DFT results

CaFe2Al3 [P4/mmm], sheared by +3.38% between the [110] and [001] axes; MACE-MPA-0 (machine-learned potential) (remark: without LO-TO splitting); highest optical phonon frequency at Γ: 285 cm^-1
Mg3BN3 [P4/mmm]; PET-OMat-S (machine-learned potential); elastic stiffness constant C44: 35.92 GPa; isotropic Poisson ratio (VRH): 0.287
1T-HfS2 [P-3m1], +0.75% biaxial strain in the (0001) plane; rev-vdW-DF2; cell volume per atom: 22.2 A^3/atom
YAuS2 [C2/m], same cell size and shape as YAuSe2; r2SCAN; theoretical bandgap: 2.07 eV
Ca2Cd3Se4Te [Cm]; PBEsol; ΔE_f: -1.02 eV per atom
K2AuCuS2 [C2/m]; PET-OMat-S+D3(BJ) (machine-learned potential); lowest Γ-point phonon frequency excluding acoustic modes (imaginary reported as negative): 43.53 cm^-1
YMgNS [R-3m]; r2SCAN (remark: doubtful: it includes the strain energy of another functional's geometry); ΔE_f: -1.38 eV per atom
full-Heusler ScCo2Sn, (001) in-plane biaxial strain of +1.5%; r²SCAN+rVV10; cell volume per atom: 14.9 A^3/atom [measured: unstrained ScCo2Sn (Fm-3m): volume = 14.81 Å³/atom (diffraction)]
K2HgSiSe4 [I-42m], -1.2% strain applied along the [001] axis; r2SCAN (remark: without LO-TO splitting); highest optical phonon frequency at Γ: 398 cm^-1
TiPdPtTe3Se3 [R3]; r²SCAN+rVV10; ΔE_f: -0.55 eV per atom
Lu2NO [R-3m]; PBEsol; elastic stiffness constant C13: 109.3 GPa; elastic stiffness constant C33: 316.0 GPa; elastic stiffness constant C44: 140.6 GPa; orientationally averaged unscreened plasma frequency: 6.240 eV; ab-plane unscreened plasma frequency: 6.471 eV; ħω_p,c: 5.751 eV
Ba2Ag8ZnHg [P-6m2]; mBEEF; ΔE_f: -0.24 eV per atom
HfSSe [P3m1], external pressure of 1 GPa; r²SCAN+D3(BJ); cell volume per atom: 23.1 A^3/atom
CdGe2O5 [C2/c]; optB88-vdW (remark: doubtful); harmonic mean of the directional hole effective masses: 3.184 m_0
Hg2Cd2Se3Te [Pm], (100) in-plane biaxial strain of +1.5%; PET-OMAD-S+D3(BJ) (machine-learned potential); lowest Γ-point phonon frequency excluding acoustic modes (imaginary reported as negative): 12.10 cm^-1
La2AgAuIn2Ga4 [C2], (001) in-plane biaxial strain of -1.6%; PBEsol; cell volume per atom: 21.2 A^3/atom
BaSr2MgO [P4/mmm]; vdW-DF (remark: doubtful: the cell and its end members may not have kept one structure); mixing energy relative to Ba3MgO and Sr3MgO in the Pm-3m structure: -8.777 meV/atom
Ti2PtS3Se3 [P3m1]; r²SCAN+D3(BJ) (remark: without LO-TO splitting); highest optical phonon frequency at Γ: 358 cm^-1
TlCdRhCl6 [P312]; HISS+SOC; Debye temperature derived from elastic moduli: 155.7 K
InAlPBi [P2221]; LDA; compression modulus: 57 GPa
TiNbVBi [I4/mmm]; PBEsol; cell volume per atom: 17.7 A^3/atom
Mo5Nb3 [P4/mmm]; HSE06; theoretical bandgap: 0.00 eV
PtSnTe3S [P3m1]; SCAN+rVV10; cell volume per atom: 25.4 A^3/atom
Mg2SiGeN4 [Pc]; PBEsol; average electron effective mass: 0.30 m_0